WO3 [Cc] by PBEsol -> V/N 13.9 A^3/atom [experiment: WO3 (P21/c): volume 13.24 Å³/atom (diffraction)]
Ir2RhAl4 [P2/m] by BEEF-vdW -> V/N 15.1 A^3/atom
Cs2PbCl2Br2 [I4/mmm] by r²SCAN -> V/N 41.4 A^3/atom
TiPo [P63/mmc] by r²SCAN -> V/N 23.6 A^3/atom [experiment: volume 22.66 Å³/atom (diffraction)]
Nb2Pd [I4/mcm] by PBEsol -> V/N 17.0 A^3/atom
NbVB2 [Pm] by PBEsol -> V/N 10.1 A^3/atom
ZrCoNi6 [P4/mmm] by PBEsol -> V/N 11.5 A^3/atom
MgGa5O8 [F-43m] by PBEsol -> V/N 10.7 A^3/atom
BeZn2TeSe2 [Cm] by r²SCAN -> V/N 22.7 A^3/atom
BaSrRhH5 [Imm2] by PET-OMat-S (machine-learned potential) -> V/N 15.3 A^3/atom
ZrTi2WC4 [C2/m] by PBEsol -> V/N 10.6 A^3/atom
K2CuBrCl6 [I4/mmm] by MACE-MPA-0 (machine-learned potential) -> V/N 30.9 A^3/atom
Mg3CdS3Se [Pmmm] by PBEsol -> V/N 18.7 A^3/atom
NdH2O2Cl [P21/m] by MACE-MPA-0 (machine-learned potential) -> V/N 12.8 A^3/atom [experiment: volume 12.51 Å³/atom (141 K, diffraction)]
SrY4In5 [P4/mmm] by MACE-MPA-0 (machine-learned potential) -> V/N 28.1 A^3/atom
Pd2Ni2GeTi [P4mm] by PBEsol -> V/N 13.6 A^3/atom
MgV2Se4 [C2/m] by PBEsol -> V/N 18.5 A^3/atom
MgIn5O8 [F-43m] by r²SCAN -> V/N 13.6 A^3/atom
MgZnSiO4 [Cm] by WC -> V/N 11.1 A^3/atom
CaIrZn2 [Cmcm] by LDA -> V/N 17.2 A^3/atom
HfSn3S8 [R-3m] by PBEsol -> V/N 23.0 A^3/atom
SrCa2Zn3 [P4/mmm] by r2SCAN+rVV10 -> V/N 25.5 A^3/atom
Ni12AlAgCu2 [P-1] by r²SCAN -> V/N 11.2 A^3/atom
Zn3HgS3Te [Amm2] by Stillinger-Weber (force field) -> V/N 23.4 A^3/atom